Calculated properties

Task: estimate the HSE06 hybrid DFT result for Bi2Se3 [P2_1/m, #11].
Answer: theoretical direct band gap 1.607 eV
Experimentally, Bi2Se3 (quintuple-layer structure, R-3m) has a band gap of 0.3 eV (ARPES).

Task: estimate the r2SCAN+rVV10 result for an ultrathin sheet of PbCdBr2I2 [C2/m, #12] (thickness 1 layer).
Answer: theoretical direct band gap 3.413 eV

Q: What does HSE06 hybrid DFT give for Sr2Bi2O2Te3 [C2/m, #12]?
A: The theoretical direct band gap is 1.653 eV.

Task: estimate the HSE06+D3(BJ) result for an ultrathin sheet of ordered GaSe0.5S0.5 [Pm, #6] (N = 2 layers).
Answer: theoretical direct band gap 2.669 eV and reciprocal of the direction-averaged inverse hole effective mass 3.556 m_0

Task: estimate the r2SCAN+SOC result for the (11-20) surface of RbNaHgF6 [P312, #149] (8.8 Å thin film).
Answer: theoretical direct band gap 0.183 eV

Task: estimate the HSE06 hybrid DFT result for the (100) surface of Bi2O2S [Pnnm, #58] (5.7 Å thin film).
Answer: theoretical direct band gap 2.304 eV

Task: estimate the DFT (PBEsol) result for the (110) surface of ordered InAs0.5Sb0.5 [Pmc2_1, #26] (3.9 Å thin film).
Answer: theoretical direct band gap 1.396 eV
In experiments on InAs0.5Sb0.5 (alloy, zinc blende, F-43m), the band gap is 0.11 eV (film, 5 K, magneto-infrared transmission).

Q: What does HSE12s give for an ultrathin sheet of KSnFBr2 [P2_1/m, #11] (thickness 1 layer)?
A: The theoretical direct band gap is 4.071 eV.